## (11-20) LaRbF4 surface [#166], 8.3 Å thick film
PBEsol+D3(BJ) results
theoretical E_gap: 6.19 eV

## (010) CoFe5 surface [#65], 4.0 Å thick film
PBE results
theoretical E_gap: 0.00 eV

## (11-20) GaAgO2 surface [#156], 6.3 Å thick film
PBE results
theoretical E_gap: 0.84 eV
experiment: bulk GaAgO2 (α, delafossite, R-3m): band gap = 2.38 eV

## ZrSiO4 [P2]
r2SCAN results
theoretical E_gap: 5.11 eV
experiment: ZrSiO4 (body-centred tetragonal, I41/amd): band gap = 6.5 eV (approximate experimental value)

## ordered Hf0.5Zr0.5O2 [#11]
LDA results
theoretical E_gap: 4.00 eV

## (110) TiZr2N3 surface [#139], 9.0 Å thick film
PBE results
theoretical E_gap: 0.00 eV

## fluorite-type LaH2 [#225]
RPBE results
theoretical E_gap: 0.00 eV
experiment: band gap = 0 eV (metallic, no gap)

## CsBC7 [#38]
PW91 results
theoretical E_gap: 0.41 eV

## MoSeTe [R3m], sheet, 3 layers
PBE+D3(BJ) results
theoretical E_gap: 0.30 eV

## cubic GeTe [#225]
PBE results
theoretical E_gap: 0.15 eV
experiment: GeTe (amorphous): optical gap = 0.7 eV (298 K, Tauc extrapolation, optical absorption)

## (10-10) wurtzite AlP surface [#186], 10.0 Å thick film
PBEsol results
theoretical E_gap: 1.74 eV
experiment: bulk AlP (F-43m): band gap = 2.45 eV (300 K, indirect absorption edge)

## Sn2TeSe [P4/mmm]
HSE03 results
remark: doubtful: the step to a band edge, which was taken from another method's bands, may not hold here
theoretical E_gap: 0.00 eV